Computed values

crystal  space group  functional  mean atomic volume [Å3/atom]  observed
Na3GaGeO5  P212121  r2SCANh  13.4  -
Tm3O3(BO3)  R-3  PBE  12.3  -
cubic intermetallic Mg₂RhPb  Fm3̄m  r2SCAN  18.8  -
hexagonal intermetallic GdCuPb  P6₃mc  r2SCAN  22.8  -
rhombohedral Li₄Fe₃RuO₈ (lithium iron ruthenium oxide)  R3̄m  r2SCAN+U  9.1  -
hexagonal intermetallic Zr₃Bi  P6₃/mmc  r2SCAN  23.0  -
RuTa2S4  Pnnm  r2SCAN  16.4  -
orthorhombic ThN₂ (thorium nitride)  Immm  r2SCAN  14.7  -
monoclinic Sr₃Co₂O₆ (strontium cobalt oxide)  C2/c  r2SCAN+U  13.6  -
NdPd2Pt  P4/mmm  r2SCAN  18.1  -
Ni3TeO6  P-31c  r2SCAN+U  10.9  Ni3TeO6 (R3): volume = 10.37 Å³/atom (292 K, diffraction)
orthorhombic Ra₃BaCo₄O₁₂ (radium barium cobalt oxide)  Pmm2  r2SCAN+U  13.8  -
Li10Ni27Sn3O40  P1  r2SCAN+U  9.2  -
trigonal LaYO₃ (lanthanum yttrium oxide)  P3m1  r2SCAN  15.0  -
triclinic Cs₃LiBS₄  P1̄  r2SCAN  32.4  -
trigonal Na₂Ga₄O₇ (sodium gallium oxide)  P3̄  r2SCAN  11.6  -
orthorhombic Zr₃N₃I₂  Immm  r2SCAN+rVV10  20.8  -
monoclinic NaMnSi₂O₆  C2/c  r2SCAN+U+rVV10  10.5  volume = 10.60 Å³/atom (diffraction)
orthorhombic Pb₂OBrCl  Cmme  r2SCAN+rVV10  25.5  -
perovskite KNiF3  Pm-3m  r2SCAN+U  12.9  -
TlIF6  R3  r2SCAN  18.0  -
orthorhombic intermetallic Th₄Pa₃Ru₃  Cmcm  r2SCAN  26.1  -
tetragonal intermetallic LiSc₂Pd  P4/mmm  PBE  19.5  -
trigonal RbLi₅Se₃ (rubidium lithium selenide)  P3̄m1  r2SCAN  22.1  -